First-principles data

According to r2SCAN, Mg7Sc16CrO32 [P-43m] (remark: the magnetic order is undecided) has a maximum local magnetic moment of 3.07 μ_B, a magnetic polarization J of 0.07 T and an energy advantage of parallel spin alignment over the best alternative arrangement of 0.0 meV per magnetic atom.
At the r2SCAN+U level, ZrV2O6 [Cm, No. 8] shows a maximum local magnetic moment of 0.76 μ_B, a magnetic polarization J of 0.00 T and an energy advantage of parallel spin alignment over the best alternative arrangement of -5 meV per magnetic atom.
According to r2SCAN+rVV10, Ho2CuGe4O12 [P-1] (remark: 4f moments left out; the magnetic order is undecided) has a maximum local magnetic moment of 0.70 μ_B, a magnetic polarization J of 0.05 T and an energy advantage of parallel spin alignment over the best alternative arrangement of -1 meV per magnetic atom.
Measurements on FeGe2 (I4/mcm) find an ordered moment of 1.2 μB (for Fe). At the revTPSS level, FeGe2 [I4/mcm, No. 140] shows a maximum local magnetic moment of 1.42 μ_B, a magnetic polarization J of 0.00 T, an absolute spin polarisation at the Fermi level of 0.00 % and an energy advantage of parallel spin alignment over the best alternative arrangement of -26 meV per magnetic atom.
According to r2SCAN, Ba3O [R-3, No. 148] has a maximum local magnetic moment of 0.06 μ_B, a magnetic polarization J of 0.08 T and an absolute spin polarisation at the Fermi level of 52 %.
At the r2SCAN level, Mn4Fe3Al [Pmmm, No. 47] (remark: the magnetic order is undecided) shows a maximum local magnetic moment of 3.57 μ_B, a magnetic polarization J of 0.00 T, an absolute spin polarisation at the Fermi level of 0.00 % and an energy advantage of parallel spin alignment over the best alternative arrangement of -37 meV per magnetic atom.
According to r2SCAN+U, LuFe7(PO4)8 [P1, No. 1] (remark: the magnetic order is undecided) has a maximum local magnetic moment of 3.86 μ_B, a magnetic polarization J of 0.08 T and an energy advantage of parallel spin alignment over the best alternative arrangement of -14.1 meV per magnetic atom.
According to r2SCAN, Mn5Co [Cmmm] has a maximum local magnetic moment of 3.72 μ_B, a magnetic polarization J of 0.00 T, an absolute spin polarisation at the Fermi level of 0.00 % and an energy advantage of parallel spin alignment over the best alternative arrangement of -212 meV per magnetic atom.
At the r2SCAN level, VNi2Ir [P4/mmm] (remark: the magnetic order is undecided) shows a maximum local magnetic moment of 0.50 μ_B, a magnetic polarization J of 0.00 T, an absolute spin polarisation at the Fermi level of 0.00 % and an energy advantage of parallel spin alignment over the best alternative arrangement of -3 meV per magnetic atom.
Experimentally, CuO (monoclinic tenorite, AF1 collinear AFM phase, C2/c) has an ordered moment of 0.68 μB (for Cu, neutron diffraction). At the r2SCAN level, CuO [F-43m] shows a maximum local magnetic moment of 0.59 μ_B, a magnetic polarization J of 0.48 T, an absolute spin polarisation at the Fermi level of 61 % and an energy advantage of parallel spin alignment over the best alternative arrangement of 28.8 meV per magnetic atom.
Measurements on SrRuO3 (orthorhombic, Pnma) find a saturation magnetisation of 0.25 T (0 K). Measurements on SrRuO3 (perovskite, Pnma) find an ordered moment of 1.4 μB (for Ru, neutron diffraction). According to r2SCAN, cubic SrRuO3 [Pm-3m] has a maximum local magnetic moment of 1.17 μ_B, a magnetic polarization J of 0.40 T, an absolute spin polarisation at the Fermi level of 66 % and an energy advantage of parallel spin alignment over the best alternative arrangement of 18 meV per magnetic atom.
According to r2SCANh, kanonaite (MnAlSiO5) has a maximum local magnetic moment of 3.23 μ_B, a magnetic polarization J of 0.00 T and an energy advantage of parallel spin alignment over the best alternative arrangement of -60 meV per magnetic atom.